First-principles data

Pd14PtCu [Amm2] | r2SCAN | average atomic basin volume of palladium from Bader analysis: 14.9 Å^3 | average atomic basin volume of platinum from Bader analysis: 17.1 Å^3 | average atomic basin volume of copper from Bader analysis: 11.2 Å^3
Na2Mg3SnAs4 [Cm] | r2SCAN+rVV10 | average atomic basin volume of sodium from Bader analysis: 10.0 Å^3 | average atomic basin volume of magnesium from Bader analysis: 6.9 Å^3 | average atomic basin volume of tin from Bader analysis: 24.8 Å^3 | average atomic basin volume of arsenic from Bader analysis: 43.5 Å^3
Ag5SiO4 [Pnnm] | r2SCAN shifted to the HSE06 gap | refractive index at 589 nm for light polarized along a: 3.41 | RI at 589 nm (along b): 2.85 | nc(589 nm): 2.83
Mg4Rh3Ag [I4/mmm] | r2SCAN | 11 component of the elastic stiffness tensor in Voigt notation: 198 GPa | 12 component of the elastic stiffness tensor in Voigt notation: 55.6 GPa | 13 component of the elastic stiffness tensor in Voigt notation: 84.5 GPa | 33 component of the elastic stiffness tensor in Voigt notation: 164 GPa | 44 component of the elastic stiffness tensor in Voigt notation: 71.2 GPa | 66 component of the elastic stiffness tensor in Voigt notation: 43.8 GPa
BaMo(PO4)2 [P-1] | GW (G₀W₀@r2SCAN) | calculated minimum vertical gap between the valence and conduction bands: 2.39 eV | calculated SOC-corrected band gap: 2.29 eV | spectral weight of the quasiparticle peak at the VBM: 0.74 | Z(CBM): 0.73
RbMgGaF6 [Imma] | r2SCAN | mean atoms-in-molecules (AIM) charge on Rb: 0.94 e | mean atoms-in-molecules (AIM) charge on Mg: 1.80 e | mean atoms-in-molecules (AIM) charge on Ga: 2.21 e | mean atoms-in-molecules (AIM) charge on F: -0.83 e
La3InTe6 [Cmc21] | r2SCAN+rVV10 | calculated minimum vertical gap between the valence and conduction bands: 1.37 eV | calculated SOC-corrected band gap: 1.04 eV
FeCoIr [I4mm] | r2SCAN+SOC | magnetic anisotropy energy density: 10.6 MJ/m³ | anisotropy energy E_ani: 1.3 meV per magnetic atom | magnetic anisotropy field HK: 15 T | magnetic hardness parameter κ: 2.01 | upper bound on (BH)_max: 658 kJ/m³ | spin contribution to the magnetization: 1.82 T
FrLa(CO3)2 [C2/c] | r2SCAN | splitting of the top two valence bands: 0.09 eV
Pu [P21/m] | r2SCAN | abs(m_spin) on Pu (SOC): 4.61 Bohr magnetons
Pd3In [Pm-3m] | r2SCAN | heat of formation: -0.47 eV per atom [measured: Pd3In (I4/mmm): formation enthalpy = -212.6 kJ/mol (powder, 320 K, liquid-tin solution calorimetry)]
Sr2SiS8O28 [P21/c] | r2SCAN | average volume per atom: 14.3 A^3/atom